- NbSi2C3 (P3m1), (11-20) surface, 6.3 Å film: GGA-PBEsol surface energy 2.2 J/m2
- monoclinic ordered KSn1.25Si1.75P3 (Pm): GGA-PBE volume 26 Å³/atom
- tetragonal VTaC2(110) slab (P4/mmm), 8.6-Å-thick slab: WC (remark: doubtful: it includes the strain energy of another functional's geometry) surface energy 1.6 J/m2
- orthorhombic Sc3RuC4(100) slab (Immm), 6.6-Å-thick slab: GGA-PBEsol surface energy 2.3 J/m2
- tetragonal MnCoCuAl (P4mm): SevenNet-l3i5 (machine-learned potential) (remark: not the ground state; without LO-TO splitting) highest zone-center phonon frequency 363 cm-1
- shandite-type Co3Sn2S2: WC largest spin moment on one atom 0.350 μB; vs experiment: ordered moment 0.33 μB (rhombohedral shandite, single crystal, for Co, 10 K, SQUID hysteresis loop)
- trigonal ordered In0.5Al0.5P0.5Sb0.5 (P3m1), Va_{Al}⁰, supercell size: 36 atoms, reference: pure elements: GGA-PBEsol (remark: doubtful) formation energy 2.4 eV
- hexagonal ordered MnSb0.25As0.75 (P-6m2): r²SCAN (remark: doubtful: it includes the strain energy of another functional's geometry) formation energy -0.4 eV/atom